Simulation summary

Ag2HgSiSSe3 (space group Cm) by HSE06 → volume 25.1 Å³ per atom
ordered K₀.₂Na₀.₈I (space group Immm, No. 71) by HSE06 → volume 36.5 Å³ per atom
CuPt-type GaCuS₂ by PBEsol → volume 18.8 Å³ per atom [experiment: GaCuS2 (I-42d): volume = 18.72 Å³/atom (diffraction)]
HfTiSi4 (space group F222), +2.4% biaxial strain in the (001) plane by MACE-MPA-0 (machine-learned potential) → volume 15.7 Å³ per atom
vacancy-ordered double perovskite Rb₂SeBr₆ (space group Fm-3m, No. 225) by HSEsol → volume 31.9 Å³ per atom
Ta5Al (space group Cmmm), +2.25% uniaxial strain along [010] by MACE-MPA-0 (machine-learned potential) → volume 17.8 Å³ per atom
GaFe₅Si₂ (space group I4/mmm, No. 139) by PBEsol → volume 10.6 Å³ per atom
GaAl3P2Sb2 (space group Amm2), -2% uniaxial strain along [001] by r2SCAN+D3(BJ) → volume 24.1 Å³ per atom
GeClF3 (space group Cmc21), at 4 GPa by LDA → volume 14.1 Å³ per atom
LuNaTe₂ (space group R-3m, No. 166) by r2SCAN → volume 30.6 Å³ per atom
ZnSnPb₅Se₇ (space group R3m, No. 160) by GFN1-xTB (tight binding) → volume 25.0 Å³ per atom
IrFe₃Si₄ (space group R3, No. 146) by HSE06 (remark: doubtful) → volume 12.0 Å³ per atom